[r2SCAN meta-GGA] InHgCsF6 [Pmmm]: density = 4.86 g/cm³, energy above competing phases = 55 meV/atom, cohesive energy = 3.43 eV/atom
[r2SCAN meta-GGA] Fe2Mn3La3O12 [P1]: volume = 11.5 Å³/atom
[r²SCAN+U] Ni3LiSi2O8 [R-3m]: volume = 9.1 Å³/atom
[r2SCAN meta-GGA] GaCd2Si2As5 [C2]: net magnetic moment = 0.00 μB/atom
[r2SCAN meta-GGA] Sr5P2Cl4 [P2/m]: net magnetic moment = 0.00 μB/atom
[r²SCAN+rVV10] spinel Rh2MgO4 [Fd-3m]: net magnetic moment = 0.00 μB/atom
[r2SCAN meta-GGA] Pt6NiSc [Fm-3m]: bulk modulus = 230 GPa
[r2SCAN meta-GGA] Sn6Mn6Mg [P6/mmm]: largest atomic moment = 3.78 μB, magnetisation = 0.00 T, size of the spin polarisation at Fermi level = 0.0 %, lead of parallel spins over the best other order = -7 meV per magnetic atom; vs observed: ordered moment 2.32 μB (powder, for Mn, 2 K, neutron diffraction)